Simulation summary

Compound & Symmetry & Method & Remark & Volume per atom [Å³/atom] & experiment \\
\hline
Be2SiO4 & R-3 & SCAN & - & 9 & volume 8.75 Å³/atom (298 K, diffraction) \\
γ-indium monoselenide & - & r²SCAN+D3 & - & 30 & - \\
cattierite (cobalt disulfide) & - & r²SCAN-L & - & 14 & volume 14.16 Å³/atom (295 K, diffraction) \\
Th3P4-type La₃Se₄ & - & r²SCAN+rVV10 & - & 27 & volume 26.45 Å³/atom (diffraction) \\
monoclinic B2S3 & P21/c & BEEF-vdW & - & 23 & volume 20.04 Å³/atom (diffraction) \\
mullite-type Bi₂Fe₄O₉ & - & PBE+D3 & D3 may have made this false & 14 & volume 13.34 Å³/atom (diffraction) \\
KAg₂SbS₃ & P1̄ & BEEF-vdW & - & 27 & volume 24.70 Å³/atom (293 K, diffraction) \\
LuNi & Pnma & PBE+D3 & - & 18 & - \\
CsCl-type TmZn & - & revPBE+D3 & - & 21 & volume 21.70 Å³/atom (diffraction) \\
AlB2-type yttrium diboride & - & PET-MAD (a learned potential that was trained on r²SCAN), at its own relaxed structure and not DFT's & - & 12 & volume 11.98 Å³/atom (diffraction) \\
jeppeite (potassium hexatitanate) & - & revPBE+D3 & - & 13 & volume 12.73 Å³/atom (diffraction) \\
trititanic acid & C2/m & r²SCAN+D3 & - & 11 & volume 11.31 Å³/atom (300 K, diffraction) \\
HoIr₂ & Fd3̄m & HSEsol & - & 17 & volume 17.60 Å³/atom (diffraction) \\
geikielite (magnesium metatitanate) & - & rev-vdW-DF2 & - & 10 & volume 10.25 Å³/atom (diffraction) \\
ThSi2-type barium digermanide & I4₁/amd & DFT-HSE06 & - & 28 & volume 27.76 Å³/atom (diffraction) \\
LaCoGe₃ & I4mm & BEEF-vdW & - & 19 & volume 18.67 Å³/atom (diffraction) \\
B1 strontia & - & DFT-PBE & - & 18 & volume 17.01 Å³/atom (diffraction) \\
wurtzite gallium(III) nitride & P6₃mc & BLYP & - & 12 & volume 11.52 Å³/atom (diffraction) \\
rock-salt PbTe & Fm-3m & revTPSS & - & 34 & volume 29.18 Å³/atom (diffraction) \\
pentaniobium trisilicide & I4/mcm & PET-OMATPES (a learned potential that was trained on r²SCAN), at its own relaxed structure and not DFT's & - & 16 & volume 15.91 Å³/atom (diffraction) \\
rock-salt LaS & Fm-3m & DFT-PBE & - & 25 & volume 24.24 Å³/atom (diffraction) \\
α-molybdenum(VI) oxide & - & HSE06+D3 & D3 may have made this false & 13 & volume 12.69 Å³/atom (diffraction) \\
YAl2 & Fd-3m & DFT-r2SCAN & - & 20 & - \\
Nb3Ir & Pm-3n & DFT-r2SCAN & - & 17 & volume 16.92 Å³/atom (diffraction) \\